DFT results

With HSEsol+SOC, we obtain for Ag2SiSe3 (No. 14) a calculated smallest direct gap of 1.673 eV.
Experimentally, Ir (Fm-3m) has a Young's modulus of 520 GPa (polycrystal, annealed). Experimentally, Ir (cubic, Fm-3m) has a longitudinal speed of sound of 5.416 km/s (0 K). Experimentally, Ir (fcc, Fm-3m) has a shear modulus of 210 GPa and a Poisson's ratio of 0.26 (293 K). Calculations on hcp Ir (No. 194) with r2SCAN meta-GGA yield a near-Fermi-level density of states (DOS, window half-width ≈ 0.2 eV) of 1.156 states/eV per atom, a VRH shear modulus G of 153.6 GPa, a polycrystalline Young's modulus (Hill) of 405.6 GPa, a total energy with respect to the face-centered cubic phase of 93.11 meV/atom, a Poisson's ratio (Hill) of 0.320 and a longitudinal wave velocity of the polycrystalline aggregate of 5.110 km s⁻¹.
Calculations on ordered K2Se0.5S2.5 (No. 8) with PET-MAD-S 1.6 (machine-learned potential) (remark: without LO-TO splitting) yield an ω_max(Γ) of 449 cm-1.
With r2SCAN meta-GGA, we obtain for B4P2AsSb (No. 115) (uniaxial [001] strain of -4.5%) a mean transverse strain ε_trans of 1.004 %.
With rev-vdW-DF2, we obtain for TiZrCGe (P-6m2) a V/N of 14.8 Å³ per atom.
Calculations on ordered Ta0.5Nb2.5Co (No. 139) with DFT (PBEsol) yield a single-crystal elastic constant C33 of 288.7 GPa, a single-crystal elastic constant C44 of 44.62 GPa, a Poisson's ratio (Hill) of 0.397, a longitudinal wave velocity of the polycrystalline aggregate of 5.109 km s⁻¹, a S-wave velocity of the polycrystalline material of 2.112 km s⁻¹ and a θ_D^el of 284.1 K.
Calculations on TiPO4 (No. 63) with r2SCAN meta-GGA (remark: doubtful) yield a near-Fermi-level density of states (DOS, window half-width ≈ 0.4 eV) of 0.220 states/eV per atom.
With r2SCAN meta-GGA, we obtain for InNbF6 (Fm-3m) a hole eff. mass (directional harmonic avg.) of 1.137 m_0.
Calculations on NaTaF6 (No. 132) with BLYP yield a calculated bandgap energy of 6.29 eV.
With DFT (PBEsol), we obtain for Ir2Cu2Pt (C2/m) (remark: doubtful: it relaxed to a cell whose proportions differ from the given one's by over 8%) a near-Fermi-level density of states (DOS, window half-width ≈ 0.2 eV) of 0.717 states/eV per atom, a VRH shear modulus G of 116.9 GPa, a polycrystalline Young's modulus (Hill) of 306.2 GPa, a single-crystal elastic constant C11 of 495.2 GPa, a single-crystal elastic constant C12 of 182.5 GPa and a single-crystal elastic constant C13 of 161.9 GPa.
With r2SCAN meta-GGA, we obtain for AlB4N5 (No. 119) a hole eff. mass (directional harmonic avg.) of 0.935 m_0.
Calculations on ordered Ge0.5Si0.5 (No. 129) (in the unit cell of PdSi) with HSE06 hybrid DFT yield a near-Fermi-level density of states (DOS, window half-width ≈ 0.4 eV) of 0.338 states/eV per atom.
With r2SCAN meta-GGA, we obtain for NbS (No. 187) a near-Fermi-level density of states (DOS, window half-width ≈ 0.2 eV) of 0.606 states/eV per atom, a mean Fermi velocity ⟨v_F⟩ of 5.712 10⁵ m/s, an orientationally averaged unscreened plasma frequency of 6.125 eV, an ω_p (basal plane) of 5.525 eV, a ħω_p,c of 7.177 eV and a (ρλ)_avg over directions of 8.089 10⁻¹⁶ Ω m².
Calculations on AgZrPd2 (No. 123) (in the unit cell of MgZrPd2) with v2-sregTM yield a near-Fermi-level density of states (DOS, window half-width ≈ 0.2 eV) of 0.673 states/eV per atom and a mean Fermi velocity ⟨v_F⟩ of 4.021 10⁵ m/s.
Calculations on Ta3CrRu4 (Im-3m) (on the lattice of V3CrRu4) with DFT (PBEsol) yield a near-Fermi-level density of states (DOS, window half-width ≈ 0.2 eV) of 0.661 states/eV per atom, a spin polarization around the Fermi energy of 32.03 % and a largest on-site spin moment of 2.677 Bohr magnetons.
With DFT (PBEsol), we obtain for HfCoGe (No. 129) an E_f of -0.70 eV/atom.
Experimentally, AgInO2 (3-layer polytype, R-3m) has a smallest direct gap of 3.0 eV (powder, diffuse reflectance). Calculations on 2H-AgInO2 with HSE06 hybrid DFT yield a calculated smallest direct gap of 2.538 eV.
Measurements on MoP (P-6m2) find a volume of 14.35 Å³/atom (diffraction). With r2SCAN meta-GGA, we obtain for MoP (No. 109) a V/N of 14.4 Å³ per atom.
Calculations on Cu2HgPbSSe3 (No. 8) with r2SCAN+SOC yield a V/N of 24.5 Å³ per atom.
With r2SCAN meta-GGA, we obtain for YSc2InN4 (No. 47) a largest Y–ligand distance in the first coordination shell of 2.350 Å.
With DFT (PBEsol), we obtain for MnAl (No. 221) (ε_biax = +0.8% in the (110) plane) (remark: without LO-TO splitting) an ω_max(Γ) of 351 cm-1.
With MACE-MPA-0 (machine-learned potential), we obtain for PtAg2Cu3 (P-6m2) a K_0 of 124 GPa.
With HSE06 hybrid DFT, we obtain for InGa6As5Sb2 (No. 44) (ε_biax = -2% in the (001) plane) a calculated smallest direct gap of 0.580 eV.
With DFT (PBEsol), we obtain for MgLaPdSi2 (No. 119) a near-Fermi-level density of states (DOS, window half-width ≈ 0.2 eV) of 0.250 states/eV per atom, a VRH shear modulus G of 65.14 GPa, a polycrystalline Young's modulus (Hill) of 161.3 GPa, a single-crystal elastic constant C11 of 166.5 GPa, a single-crystal elastic constant C12 of 69.02 GPa and a single-crystal elastic constant C13 of 68.09 GPa.